- PtPdSi₂ in Pmn2₁: PBEsol enthalpy of formation -0.7 eV/atom
- BiRb₃F₆ in R3: vdW-DF-cx VRH shear modulus G 9.96 GPa, Hill-averaged Young's modulus 26.94 GPa, C11 58.12 GPa, C12 35.20 GPa, C13 21.35 GPa, C33 29.59 GPa
- Zr4CN3 in Pmmm: HSE06 volume 12 Å3/atom
- beta-HgS: HSE06 volume 26 Å3/atom [observed: volume 25.05 Å³/atom (diffraction)]